{"formula": "BeMg3Se4", "sg": "No. 121", "case": "in the unit cell of BeMg3S4", "xc": "evGW0@r²SCAN", "theoretical direct band gap [eV]": 4.370}
{"formula": "TaV4", "sg": "No. 166", "xc": "DFT (LDA)", "density of states N(E) averaged over approximately EF ± 0.2 eV [states/eV per atom]": 1.673}
{"formula": "ordered TiSi0.5Sn0.5", "sg": "No. 119", "xc": "DFT-r2SCAN", "ρ_calc [g/cc]": 5.967, "mean nearest-neighbour (NN) spacing [Å]": 2.755, "unit cell dimension a [Å]": 3.896, "c-axis length [Å]": 8.892, "average nearest-neighbor distance at the 12-coordinate Si site [Å]": 2.889}
{"formula": "ordered Zn0.6Hg0.4Te", "sg": "No. 160", "xc": "Stillinger-Weber (force field)", "mean atomic volume [Å³/atom]": 30.4}
{"formula": "Al3AsP2", "sg": "No. 44", "xc": "DFT-PBEsol", "polarization-averaged long-wavelength refractive index": 2.955}
{"formula": "O2S3Sb2Sr2", "sg": "No. 12", "case": "(001) in-plane biaxial strain of -2.4%", "xc": "DFT-r2SCAN", "mean atomic volume [Å³/atom]": 21.3}
{"formula": "ClTeTl3", "sg": "No. 12", "xc": "OFR2", "theoretical direct band gap [eV]": 0.892}
{"formula": "NiSi2YZn", "sg": "No. 119", "xc": "PBEsol+DMFT", "largest lasting magnetic moment of any d shell in the paramagnetic regime [Bohr magnetons]": 0.014, "maximum equal-time d-shell moment [Bohr magnetons]": 0.956, "ratio of the quasiparticle effective mass to the band mass": 1.080}
{"formula": "Si3Ti2V", "sg": "No. 38", "case": "(100) in-plane biaxial strain of +0.8%", "xc": "DFT-r2SCAN", "mean atomic volume [Å³/atom]": 14.0}
{"formula": "C2FeN2S2", "sg": "No. 12", "case": "uniaxially strained by +0.75% along [100]", "xc": "BEEF-vdW", "remark": "not the ground state", "mean atomic volume [Å³/atom]": 18.1, "experimental value": "unstrained C2FeN2S2 (C2/m): volume = 16.92 Å³/atom (10 K, diffraction)"}
{"formula": "w-BN", "sg": "P63mc", "case": "-4.5% uniaxial strain along [11-20], other dimensions held", "xc": "rSCAN", "elastic strain energy [meV per atom]": 40.97, "axial stress under uniaxial loading (tensile positive) [GPa]": -51.49}
{"formula": "CGa2Re2Y", "sg": "No. 123", "xc": "DFT-PBEsol", "density of states N(E) averaged over approximately EF ± 0.2 eV [states/eV per atom]": 0.437, "VRH shear modulus G [GPa]": 95.88, "Young's modulus (Voigt–Reuss–Hill average) [GPa]": 246.6, "elastic constant C11 [GPa]": 459.4, "elastic constant C12 [GPa]": 83.89, "elastic constant C13 [GPa]": 103.9}